Computed values

When Hf$_{4}$PtPd in P4/mmm, tetragonal (-1.2% strain applied along the [001] axis) is calculated with LDA, the calculated bandgap is 0.00 eV.
We ran evGW0@r²SCAN on ZrSnO$_{4}$ in I4$_{1}$md, tetragonal and found that its calculated bandgap is 4.35 eV.
We ran HSE06 on CsBaGaCl$_{6}$ in P312, trigonal and found that its calculated bandgap is 5.00 eV.
When TiVCr$_{4}$ in F-43m, cubic (cell parameters taken from TiTaCr$_{4}$) is calculated with HSE06, the calculated bandgap is 0.00 eV.
When RuCuGa$_{2}$ in P4/mmm, tetragonal (cell parameters taken from RuIrGa$_{2}$) is calculated with HSE06, the calculated bandgap is 0.00 eV.
When Y$_{2}$NiPtC in P4/mmm, tetragonal is calculated with HSE06, the calculated bandgap is 0.00 eV.
When BeZnSi2Sb4 in I-4 is calculated with HSE06, the calculated bandgap is 1.09 eV.
We ran LAK on MgAl$_{2}$GeN$_{4}$ in I-42m, tetragonal and found that its calculated bandgap is 4.27 eV.
We ran TASK on ordered Sc$_{0.2}$In$_{0.8}$N in I4/m, tetragonal and found that its calculated bandgap is 1.65 eV.
We ran r²SCAN0 on cuprite Cu$_{2}$O and found that its calculated bandgap is 2.99 eV. Experiment gives it a band gap of 2.17 eV (cuprite).
When wurtzite ZnS in P6$_{3}$mc, hexagonal is calculated with GGA-PBEsol, the calculated bandgap is 2.15 eV. As measured, it has a band gap of 3.91 eV (2H, 2 K, gap at Gamma).
We ran vdW-DF2 on BaAgZn2Ga in Imm2 (at 3 GPa) and found that its calculated bandgap is 0.00 eV.
We ran BLYP on Sc3PtIn2 in P4/mmm and found that its calculated bandgap is 0.00 eV.
When NaLaSe$_{2}$ in R-3m, rhombohedral is calculated with WC, the calculated bandgap is 2.07 eV.
When NaCl-type CdS (+1% strain along [110], no Poisson relaxation) is calculated with WC (remark: doubtful: the gap is so narrow that the bands may be crossed or inverted), the calculated bandgap is 0.09 eV. Experimentally, unstrained CdS (phase not stated) has a band gap of 2.42 eV (direct, bulk).
We ran HSE06 on Ca2Co4B4ON in Cmmm and found that its calculated bandgap is 0.00 eV.
When Mn$_{3}$Pt in Pm-3m, cubic ((110) in-plane biaxial strain of +1%) is calculated with AM05, the calculated bandgap is 0.00 eV. When unstrained Mn3Pt (cubic L1_2, Pm-3m) is measured, the band gap is 0 eV (metallic, no gap).
We ran HISS+SOC on HgP$_{2}$ in P6$_{3}$/mmc, hexagonal (remark: doubtful: it relaxed to a cell whose proportions differ from the given one's by over 8%) and found that its calculated bandgap is 0.44 eV.
We ran r²SCAN on ordered Ni$_{3}$Te$_{1.5}$Se$_{0.5}$ in R3, rhombohedral and found that its calculated bandgap is 0.00 eV.
When Co$_{5}$Al$_{3}$ in Im-3m, cubic is calculated with HSE06, the calculated bandgap is 0.00 eV.
When Ni3Rh in Pm-3m is calculated with LDA (VWN), the calculated bandgap is 0.00 eV.
We ran r²SCAN+D3(BJ) on VZrS3Te in P3m1 and found that its calculated bandgap is 0.00 eV.
When Bi$_{2}$VSbO$_{8}$ in I-4, tetragonal is calculated with GGA-PBEsol, the calculated bandgap is 2.31 eV.
We ran r²SCAN+D3(BJ) on Sr$_{6}$Bi$_{3}$IBr$_{2}$ in C2/m, monoclinic ((001) in-plane biaxial strain of +3%) and found that its calculated bandgap is 1.24 eV.
We ran TM on SrRh$_{2}$Sn$_{2}$ in I4/mmm, tetragonal and found that its calculated bandgap is 0.00 eV.
When AlB$_{2}$N$_{2}$P in I-4m2, tetragonal (under 10 GPa) is calculated with GGA-PBEsol, the calculated bandgap is 0.66 eV.
When YNiAs in P-6m2, hexagonal is calculated with GGA-PBEsol, the calculated bandgap is 0.00 eV.
We ran LDA on TaMo4 in I4/m (+3.6% biaxial strain in the (001) plane, other dimensions held) and found that its calculated bandgap is 0.00 eV.
When HgSb$_{2}$Se$_{2}$Cl$_{2}$ in C2/m, monoclinic is calculated with DD-r²SCANH, the calculated bandgap is 1.57 eV.
We ran LDA on Al$_{3}$P$_{2}$As in C222, orthorhombic and found that its calculated bandgap is 1.27 eV.
When Sr$_{2}$YScAg$_{4}$Zn$_{2}$ in C222, orthorhombic is calculated with OFR2, the calculated bandgap is 0.00 eV.
We ran LDA (VWN) on PdNiGe in P4/nmm, tetragonal and found that its calculated bandgap is 0.00 eV.